First-principles data

With GLLB-SC, we obtain for a two-dimensional crystal of CdI2-type HfS2 (1 ML) a theoretical band gap of 2.32 eV. In the lab, bulk HfS2 (1T octahedral layered, P-3m1) shows a band gap of 1.96 eV.
With PBEsol, we obtain for CdHg3Zn2Te6 in P3m1 a lattice constant a of 4.492 Å and a lattice constant c of 22.26 Å.
With PBE+D4, we obtain for a neutral La-on-Rb antisite in RbLaS2 in R-3m (under -2% of biaxial strain in the (0001) plane, 28-atom cell, from the pure elements) (remark: doubtful: it includes the strain energy of another functional's geometry) a formation energy of 0.34 eV.
With r2SCAN, we obtain for the (10-10) surface of ScGaN2 in R-3m (4.5 Å film) a surface energy of 2.39 J/m².
Calculations on LaPd2Ge2 (100) in I4/mmm (4.4 Å thick) with PBEsol+SOC yield a density of states within about 0.2 eV of the Fermi level of 0.844 states/eV per atom.
With PBE0@PBE, we obtain for Y2Bi2Se3Te3 in Cm a theoretical band gap of 1.93 eV.
Calculations on a neutral P vacancy (site 6 of 6) in InGaP2 in P3m1 (36-atom cell, from the pure elements) with PBE+D3 (remark: doubtful: it includes the strain energy of another functional's geometry) yield a formation energy of 2.30 eV.
With PBEsol, we obtain for CoPdSi2 (100) in P21 (9.2 Å thick) a density of states within about 0.2 eV of the Fermi level of 0.437 states/eV per atom.
Calculations on PdSe2 (100) in Pa-3 (6.2 Å thick) with MACE-MPA-0 (machine-learned potential) yield a surface energy of 0.17 J/m².
Calculations on the point defect Ti_{Ta} in TaCd3 in P4/mmm (doped at 1 in 8, biaxially strained by +0.5% in the (001) plane) with PBEsol yield a substitution energy of -1.09 eV.
With revPBE+D3(BJ), we obtain for beta-Ge3N4 in P63/m a theoretical smallest direct gap of 2.039 eV.
With r2SCAN+D3(BJ), we obtain for InGa2As2Sb (11-20) in P3m1 (8.5 Å thick) (remark: doubtful: the k-points may have missed a band edge, or a crossing of bands) an electron affinity of 3.81 eV.